Calculated properties

formula & symmetry & system & experiment & method & remark & result \\
\hline
La2AsTe & #160 & - & - & SevenNet-0 (machine-learned potential) & - & lowest optical phonon frequency at Γ (imaginary shown as negative) 73.89 cm⁻¹ \\
Ti4C3O & #65 & - & - & HSE06 hybrid DFT & - & average DOS within approximately ±0.2 eV of the Fermi level 0.230 states/eV per atom \\
HfTi2N2 & Immm & at 5 GPa & - & HSE06 hybrid DFT & - & average DOS within approximately ±0.2 eV of the Fermi level 0.280 states/eV per atom \\
cubic cesium potassium antimonide & - & - & - & r2SCAN meta-GGA & - & cell volume per atom 40 Å³ per atom \\
ScGe2 (scandium digermanide) & #63 & biaxial ε∥ = +1%, (001) plane & - & PET-OMat-S (machine-learned potential) & - & cell volume per atom 19 Å³ per atom \\
Nb4CN2 & #119 & - & - & HSEsol & - & average DOS within approximately ±0.2 eV of the Fermi level 0.356 states/eV per atom \\
HgMg3S2Te2 & #156 & - & - & r2SCAN meta-GGA & - & calculated band-gap energy 1.0 eV \\
MgScB4 & #47 & 1/1 superlattice & - & r2SCAN meta-GGA & - & dimensionless electron–phonon coupling λel-ph 0.311; electronic mean free path at T = 300 K 17.30 nm \\
LaSF (lanthanum fluorosulfide) & #166 & - & LaSF (P4/nmm): band gap 2.71 eV (powder, diffuse reflectance) & PBEsol+D3(BJ) & - & calculated band-gap energy 2.8 eV \\
NbVSe5 & #62 & - & - & GGA-PBEsol & without LO-TO splitting & highest phonon wavenumber at q = 0 (without LO–TO splitting) 381 cm⁻¹ \\
Zr2MoCN & #5 & - & - & GGA-PBEsol & - & intrinsic resistivity at 300 K 73 uOhm cm \\
Li2TiO3 (lithium metatitanate) & #65 & - & Li2TiO3 (C2/c): volume 8.86 Å³/atom (diffraction) & rigid-ion Morse (force field) & - & cell volume per atom 10 Å³ per atom \\
V8Cr3W & #12 & - & - & MACE-MPA-0 (machine-learned potential) & - & transverse wave speed cT in a polycrystalline solid 2.838 km s⁻¹; Debye temperature derived from elastic moduli 403.3 K \\
RbSnSb & #160 & - & - & mBEEF & - & cell volume per atom 40 Å³ per atom \\
Cs2Rb3H5 & C2/m & - & - & r2SCAN+D4 & doubtful & conduction-band effective mass 0.54 mₑ \\
PtIn6 & P4/mmm & - & - & BEEF-vdW & - & cell volume per atom 27 Å³ per atom \\
Ta2Ti2CN & #156 & - & - & GGA-PBEsol & - & heat of formation -1.0 eV/atom \\
SrZrO3 & Pnma & - & volume 13.79 Å³/atom (diffraction) & rigid-ion Morse (force field) & - & cell volume per atom 14 Å³ per atom \\
Sn2V2CGe3 & Pmm2 & on the lattice of Sn2Si2CGe3 & - & AM05 & - & average DOS within approximately ±0.2 eV of the Fermi level 0.788 states/eV per atom; spin polarization ratio near the Fermi energy 20.96 %; max. atomic spin moment ms 0.625 μ_B \\
Ba2ReH7 & #8 & biaxial ε∥ = -1.6%, (001) plane & - & r2SCAN meta-GGA & - & cell length a 7.967 Å; b lattice parameter 8.557 Å; lattice constant c 5.753 Å; crystallographic density Dx 5.490 g/cm³; average distance from each atom to its closest neighbor 1.892 Å; distance from rhenium to the closest atom in its first coordination shell 1.682 Å \\
NaO3 (sodium ozonide) & #4 & at 5 gigapascals & - & r2SCAN meta-GGA & without LO-TO splitting & highest phonon wavenumber at q = 0 (without LO–TO splitting) 1098 cm⁻¹ \\
AlInW2O8 & P-3m1 & - & - & r2SCAN meta-GGA & doubtful & hole effective mass (harmonic mean over directions) 3.254 mₑ \\
Pb4SSe2Te & #160 & - & - & optB86b-vdW & doubtful & conduction-band effective mass 0.13 mₑ \\
SrCd2SnSi & #107 & - & - & r2SCAN meta-GGA & doubtful & average DOS within approximately ±0.2 eV of the Fermi level 0.251 states/eV per atom \\